First-principles data

compound & space group & case & experimental value & theory & remark & result \\
\hline
trigonal Ga3PAsSb & P3m1 & -1% uniaxial strain along [0001] & - & PET-MAD-S 1.6 (machine-learned potential) & - & volume 23.7 Å³ per atom \\
tetragonal Mg6PdCa & P4/mmm & - & - & DFT (r2SCAN) & - & reflectance at 589 nm 75.55 %; refractive index at 589 nm 1.060; extinction coefficient at 589 nm 3.618; refractive index at 193 nm 0.405; extinction coefficient at 193 nm 1.296 \\
monoclinic CoI3 & C2/m & +1.6% uniaxial strain along [010], other dimensions held & - & r²SCAN+rVV10 & - & energy relative to the unstrained cell 1.409 meV/atom; uniaxial stress, positive in tension 0.963 GPa \\
tetragonal MnLi2Cl4 & I-42m & - & - & DFT (r2SCAN) & - & net moment 0.71 μB per atom \\
monoclinic HgSn2Pb2S5 & Cm & Cm order with 14% unlike pairs & - & DFT (r2SCAN) & - & volume 25.9 Å³ per atom \\
W3Co4Ag & P3m1 & - & - & PET-OMat-S (machine-learned potential) & - & energy of formation 0.34 eV per atom \\
cubic perovskite TaRbO3 & - & - & - & DFT (r2SCAN) & doubtful & hole mass (harmonic mean over directions) 1.454 m_e \\
cubic Np & Im-3m & - & Np (Pnma): volume 19.22 Å³/atom (diffraction) & DFT (PBEsol) & - & volume 16.9 Å³ per atom \\